{"formula": "Ag1 Li3", "sg": "Fm-3m", "case": "neutral vacancy on the silver sublattice (V_Ag), Li-rich case, periodic cell with 32 atoms", "xc": "DFT (PBEsol)", "energy of formation [eV]": 0.32}
{"formula": "(100) Au3 Bi1 surface", "sg": "Pmmn", "case": "4.6 Å thin film", "xc": "RPBE", "remark": "doubtful: it includes the strain energy of another functional's geometry", "γ_surf [J m⁻²]": 0.46}
{"formula": "Pd1 S3 Se3 Ta2", "case": "2D form", "xc": "DFT-LDA", "remark": "doubtful", "workfunction [eV]": 5.63}
{"formula": "HfSiO4", "sg": "Cmmm", "measured": "HfSiO4 (amorphous): band gap = 6.0 eV", "xc": "HSE06@PBE", "calculated band gap Eg [eV]": 3.74}
{"formula": "ordered W0.5Mo0.5S2", "case": "neutral tungsten antisite on the molybdenum site (W_Mo) in a sheet, 36-atom simulation cell, with respect to the elemental phases", "xc": "DFT (PBE)", "energy of formation [eV]": 0.19}
{"formula": "(11-20) 2H-copper aluminum oxide surface", "sg": "P63/mmc", "case": "7.2 Å thin film", "xc": "HSE06 hybrid DFT", "ionization energy [eV]": 5.67}
{"formula": "ordered AgSbSe1.75S0.25", "sg": "R3m", "xc": "BLYP", "calculated band gap Eg [eV]": 0.00}
{"formula": "ordered GaP0.4As0.6", "sg": "Imm2", "measured": "GaP0.4As0.6 (alloy, F-43m): band gap = 1.91 eV (300 K)", "xc": "WC", "calculated minimum direct band gap [eV]": 1.003}
{"formula": "Ga8Te2SeS5", "sg": "P3m1", "xc": "PET-OMat-S+D3(BJ) (machine-learned potential)", "K0 [GPa]": 31}
{"formula": "S2 Se2 Sn1 Zr1", "sg": "Pm", "xc": "PBE+D3(BJ)", "remark": "doubtful", "isotropic shear modulus μ (Hill approximation) [GPa]": 16.32, "modulus of elasticity (Hill average) [GPa]": 42.08, "ν_VRH": 0.289}
{"formula": "ordered InSe0.5S0.5", "sg": "R3m", "case": "2D form, 4 monolayers", "xc": "r2SCAN meta-GGA", "remark": "doubtful", "ionization energy [eV]": 5.65}
{"formula": "(001) Hf1 Nb1 O4 surface", "sg": "P21/c", "case": "8.0 Å thin film", "xc": "BLYP", "DOS near EF (about ±0.2 eV) [states/eV per atom]": 0.634}
{"formula": "ZrRuP", "sg": "Pnma", "case": "(001) surface, 3.6 Å film", "xc": "DFT (PBEsol)", "DOS near EF (about ±0.2 eV) [states/eV per atom]": 0.668}
{"formula": "Ge3 Si8 Sn1", "sg": "P1", "case": "neutral vacancy on the silicon sublattice (V_Si) (site 4 of 8), 24-atom simulation cell, with respect to the elemental phases", "xc": "r2SCAN meta-GGA", "energy of formation [eV]": 2.95}
{"formula": "zinc silicon nitride", "sg": "R3m", "case": "indium atom occupying a silicon lattice site (In_Si), site fraction 1/7", "xc": "DFT (PBEsol)", "a-axis length [Å]": 3.091, "cell parameter along the c axis [Å]": 15.63, "average distance from the dopant site to its nearest neighbor [Å]": 2.045, "ΔV_atom/V_atom [%]": 3.008}
{"formula": "MgZnCl4", "sg": "C2/m", "case": "sheet, 4 layers", "xc": "PBE+D3(BJ)", "calculated band gap Eg [eV]": 4.45}
{"formula": "ordered Rb0.5K0.5AlF4", "sg": "Cmmm", "xc": "DFT-LDA", "average electron effective mass [mₑ]": 0.51}
{"formula": "WSe2", "case": "sheet", "xc": "DFT (PBE)", "conduction band minimum below the vacuum level [eV]": 3.47}
{"formula": "(010) ordered Hf0.5Zr0.5O2 surface", "sg": "Pmmn", "case": "7.1 Å thin film", "xc": "DFT (PBEsol)", "average nearest-neighbor distance [Å]": 2.006, "separation of the film's two opposite outermost atomic planes [Å]": 5.671, "shortest interatomic contact [Å]": 1.975}
{"formula": "(11-20) Cr1 Fe2 Ni1 Ti4 surface", "sg": "R3m", "case": "10.6 Å thin film", "xc": "DFT (PBE)", "remark": "doubtful", "γ_surf [J m⁻²]": 2.35}
{"formula": "(110) full-Heusler Co2FeSi surface", "case": "3.9 Å thin film", "xc": "SevenNet-l3i5 (machine-learned potential)", "γ_surf [J m⁻²]": 2.00}
{"formula": "Pd", "sg": "Fm-3m", "xc": "LDA (VWN)", "mean carrier speed at the Fermi energy [10⁵ m/s]": 2.979}
{"formula": "C2 I2 La1 Y1", "sg": "Cm", "case": "2D form, 2 monolayers", "xc": "PBE+D3(BJ)", "remark": "doubtful", "workfunction [eV]": 4.56}
{"formula": "trigonal potassium hexafluorogermanate", "measured": "formation enthalpy = -2.998 eV/atom (298 K)", "xc": "RPBE", "remark": "doubtful: it includes the strain energy of another functional's geometry", "ΔHf [eV atom⁻¹]": -2.69}